DFT results

Ag2GeS3 (#9) / r²SCAN0 / calculated E_g 2.6 eV [experimental value: Ag2GeS3 (Cmc21): band gap 2.04 eV (powder, UV-vis diffuse reflectance)]
KSmSe2 (R-3m), at 0.5 GPa / PBEsol+SOC / calculated E_g 0.0 eV
GaPtGe (#216) / r²SCAN+rVV10 / calculated E_g 0.0 eV
Ni4BaO8 (#166) / HSE06 (remark: doubtful) / calculated E_g 1.4 eV
ScAgO2 (P63/mmc), at 16 GPa / r2SCAN / calculated E_g 2.6 eV [experimental value: ScAgO2 (R-3m) at ambient pressure: optical gap 3.8 eV (powder, diffuse reflectance)]
FrRbAg2Te2 (P-3m1), at 1.5 GPa / AM05 / calculated E_g 0.5 eV
TiSe2 (#136) / PBEsol / calculated E_g 0.0 eV [experimental value: TiSe2 (1T, normal state (1x1x1), P-3m1): band gap 0.08 eV (300 K, ARPES)]
Ru2SrSiGe (#107) / HSE06 / calculated E_g 0.0 eV
kotulskite (PdTe) (#194), uniaxial strain ε = -1.2% along [1-100] / HSE06 / calculated E_g 0.0 eV [experimental value: unstrained PdTe (NiAs type, P63/mmc): band gap 0 eV (a metal, no gap)]
Ti3Au2Ga (P4/mmm), on the lattice of Ti3Pt2Ga / SG4 / calculated E_g 0.0 eV
VAg3Te4 (#215), +2% biaxial strain parallel to (110) / rSCAN / calculated E_g 0.5 eV
NiCuSb (#129), lattice parameters set to RhNiSb values / AM05 / calculated E_g 0.0 eV
ZrSe2Cl2 (#12) / r2SCAN / calculated E_g 1.1 eV
MgRh3In2 (P-3m1) / PBEsol / calculated E_g 0.0 eV
BaCO3 (#160), (0001) in-plane biaxial strain of +1%, no out-of-plane cell relaxation / HSE06 / calculated E_g 6.3 eV
In2MgSe4 (#111) / RS-DDH+SOC / calculated E_g 2.1 eV
ordered AlP0.25As0.75 (#160), at a pressure of 6 GPa / evGW0@r²SCAN / calculated E_g 1.9 eV
Y3ZnN (#47) / LDA / calculated E_g 0.0 eV
In4LiF5 (#87) / r²SCANh+SOC / calculated E_g 1.4 eV
Ge3C (#160), uniaxial strain ε = -0.75% along [11-20] / HSE06 / calculated E_g 0.0 eV
PdYLiSi (#216) / PBEsol+DMFT / calculated E_g 0.5 eV
Pt2GeSi (Fm-3m) / WC / calculated E_g 0.0 eV
Cu3AsSe4 (#121), strained +3% in shear between [110] and [001] / LDA / calculated E_g 0.0 eV [experimental value: unstrained Cu3AsSe4 (I-42m): band gap 0.88 eV (298 K)]
In4TaHf (#123), +1% biaxial strain parallel to (001) / r²SCAN-L / calculated E_g 0.0 eV
AlMgBa (#139) / HSE06 / calculated E_g 0.0 eV
AlZnIr2 (#225) / PBEsol / calculated E_g 0.0 eV
wurtzite AlN (P63mc), -2.25% biaxial strain in the (11-20) plane / HSE06 / calculated E_g 5.8 eV [experimental value: unstrained AlN (wurtzite, P63mc): band gap 6.2 eV (300 K, direct)]
ordered Pb2Si0.5Ge2.5 (#8) / r2SCAN / calculated E_g 0.0 eV
Sn2CuAu2Ni (#71), uniaxial strain ε = +0.75% along [001] / HSE06 / calculated E_g 0.0 eV
GaS (#166), uniaxial strain ε = -1% along [11-20] / LDA+SOC / calculated E_g 1.5 eV [experimental value: GaS (3-layer polytype, R-3m): band gap 2.55 eV (film, room-temperature photoluminescence)]
ordered Mo0.5W0.5F5 (#2) / r²SCAN+rVV10 / calculated E_g 0.0 eV
alpha-Bi2SeO5 (#39), uniaxial strain ε = +1.6% along [001] / HSE12+SOC / calculated E_g 4.0 eV